A C atom (bonded to 3 H and N; one of 8 alike) of intact adsorbed Zr(NMe2)4 on pristine p(2×2)-reconstructed Si(100) with buckled dimers (surface coverage 0.85 nm⁻²) was studied in PBEsol ΔSCF on r²SCAN+rVV10 geometries (remark: not checked against measurements), where its core-level C 1s binding-energy shift (relative to C bonded to 3 H and N in gaseous Zr(NMe2)4) equals 0.09 eV. Within DLPNO-CCSD(T)/CBS//B3LYP-D4 plus ωB97M-V/SMD solvation, the bond-cleaving attack of HF on the Si–O bond of the Si cluster model SiH2(SiH3)-OH in water (with 3 extra explicit water molecules and 1 M etchant, via an associative route) (remark: this method missed its lab check; the change with temperature is unreliable) is found to have a log10 of the Eyring rate per bond in s⁻¹ (80 °C, 1 mol/L of etchant) of 0.9. Within rev-vdW-DF2, the (111) surface plane of platinum dialuminide (PtAl2) (space group Fm-3m, no. 225) (outer planes as cut: Al/Pt/Al/Al at depths of 0.0/0.9/1.7/3.4 Å) (remark: not checked against measurements) is found to have a work function of 4.31 eV. Within ωB97M-V//ωB97X-D3(BJ), removal of one neutral fluorine atom from gaseous BFI2⁻ to leave BI2⁻ (remark: not checked against measurements) is found to have a dissociation energy at 0 K of 5.85 eV. the first intermediate in the aqueous cleavage of the Si-N bond of SiF-NH at a corner of the cage Si4(NH)6, whose other corners bear H (a cluster model of silicon nitride) by H3PO4 (3 further explicit waters, etchant at 1 mol/L, associative path; at this point: adduct) was studied in ωB97M-V/SMD//B3LYP-D4, where its Si-N Wiberg bond order (bond to the leaving group) equals 0.77, its intrinsic atomic orbital charge on the central Si equals 1.80 e, its intrinsic atomic orbital charge on the leaving N equals -1.20 e and its Si-O Wiberg bond order (new bond) equals 0.52. gaseous Cu(OOH) was studied in ωB97X-D3(BJ), where its dipole moment equals 4.51 D. Within r2SCAN meta-GGA, osmium dioxide (OsO2) (space group P4_2/mnm, no. 136) (r²SCAN geometry) is found to have a mean Fermi velocity of 4.05 ×10⁵ m/s. Within ωB97M-V//ωB97X-D3(BJ), TiF4 + SiH4 → Ti(SiH3)F3 + HF (silylation, gas phase) is found to have a Eckart tunneling factor at the highest transition state (100 °C) of 1.5, a Eckart tunneling factor at the highest transition state (200 °C) of 1.3, a Eckart tunneling factor at the highest transition state (300 °C) of 1.2 and a Eckart tunneling factor at the highest transition state (400 °C) of 1.1. Within rev-vdW-DF2, the reaction cyclo[CH2CH2CH2CHCH]* → cyclo[CH2CH2CHCHCH]* + H* on Mo/Si-terminated tetragonal MoSi2(110) (remark: this method missed its lab check) is found to have an activation barrier from the adsorbed reactant of 0.58 eV and an energy of the transition state relative to the gas-phase reactant of -0.61 eV. An In atom (bonded to 5 O at 2.08 to 2.31 Å) in amorphous InGaZnO4 of low density (5.24 g/cm³) (defect-free, quenched sample 6) was studied in HSE06 on r²SCAN geometries (remark: such values missed their lab check, which had only other elements; a learned potential made the glass), where its quadrupole coupling C_Q of ¹¹⁵In equals 366 MHz. A surface Ir atom (bonded to 9 Ir, and to Ga of the adsorbate; level with the adsorbate-free surface's top heavy atom; one of 3 alike) beside reacted GaMe3 (split into CH3Ga (on Ir) and 2 × CH3 (on Ir)) on clean Ir(111) surface (surface coverage 0.98 nm⁻²) was studied in r²SCAN+rVV10 (remark: other products may be lower), where its shortest bond length Ir-Ir equals 2.66 Å, its longest bond length Ir-Ir equals 2.78 Å and its bond length Ir-Ga (to the adsorbate) equals 2.52 Å. interstitial H in amorphous In-Ga-Zn oxide (In:Ga:Zn = 1:4:1) (mean over samples) was studied in DD-PBE0 + transition-state theory with r²SCAN prefactors (remark: a learned potential made the glass; the activation energy is too high, to judge by measurements), where its activation energy of the defect's diffusivity (charge +1, 100 to 400 °C) equals 1.41 eV. BaGe (space group Cmcm) (r2SCAN structure, axes c < a < b) was studied in r²SCAN+SOC, where its ballistic conductance per area (across the (111) plane) equals 0.123 ×10¹⁵ S/m². Reacted TaCl5 (split into Cl4Ta (on Mo and O) and Cl (on Mo)) on 0.5 ML O(3-fold hollow)/Mo(110)-(2×1) (surface coverage 0.89 nm⁻²) was studied in r²SCAN on r²SCAN+rVV10 geometries (remark: other products may be lower), where its work function with the adsorbate equals 5.43 eV. an isolated W adatom on a monolayer of Ag grown pseudomorphically on W(110) was studied in transition-state theory on r²SCAN+rVV10 (remark: not checked against measurements; the clean slab's structure differs between functionals; the added element's arrangement is assumed; the prefactor is assumed, and may be tenfold off), where its rate per path of exchange with a surface atom (25 °C) equals 2.4 s⁻¹, its rate per path of exchange with a surface atom (100 °C) equals 570 s⁻¹, its rate per path of exchange with a surface atom (250 °C) equals 290000 s⁻¹ and its rate per path of exchange with a surface atom (400 °C) equals 9.4e+06 s⁻¹. Within r2SCAN meta-GGA, YRu3B2 (space group P6/mmm, no. 191) is found to have a lattice constant a of 5.476 Å and a lattice constant c of 3.020 Å. In the lab, it shows a = 5.471, c = 3.027 Å (295 K, powder X-ray diffraction).